Calculated properties

Task: estimate the Stillinger-Weber (force field) result for CdZn3S4 (space group P3m1) (-1.2% uniaxial strain parallel to [1-100]).
Answer: V/N 21 Å^3/atom

Task: estimate the GGA-PBEsol result for normal spinel MnGa2O4 (remark: not the ground state).
Answer: V/N 11 Å^3/atom

Task: estimate the LDA result for In2Ga3As5 (space group Imm2).
Answer: V/N 24 Å^3/atom

Task: estimate the GGA-PBE result for In3Ga5N4As4 (space group P3m1) (+0.75% uniaxial strain along [1-100]).
Answer: V/N 19 Å^3/atom

Task: estimate the GGA-PBEsol result for IrNiSi4 (space group R-3m) (at a pressure of 2.5 GPa).
Answer: V/N 14 Å^3/atom

Q: What does GFN1-xTB (tight binding) give for NiCo3Si8 (space group Cmmm)?
A: The V/N is 14 Å^3/atom.

Task: estimate the GGA-PBEsol result for InAlB2Sb4 (space group Cm) (-2% biaxial strain parallel to (001)).
Answer: V/N 24 Å^3/atom

Task: estimate the GGA-PBEsol result for Li2BiNbO6 (space group P4/m).
Answer: V/N 12 Å^3/atom

Task: estimate the GGA-PBE result for TaRuGe (space group P4/nmm).
Answer: V/N 16 Å^3/atom

Task: estimate the vdW-DF-cx result for NbTaAl10 (space group P312).
Answer: V/N 16 Å^3/atom

Task: estimate the BLYP result for rutile-type RhO2.
Answer: V/N 11 Å^3/atom

Task: estimate the GGA-PBEsol result for NiAs-type MoN (space group P63/mmc) (-0.5% biaxial strain parallel to (0001)).
Answer: V/N 10 Å^3/atom
Experiment gives unstrained MoN (P63mc) a volume of 10.01 Å³/atom (diffraction).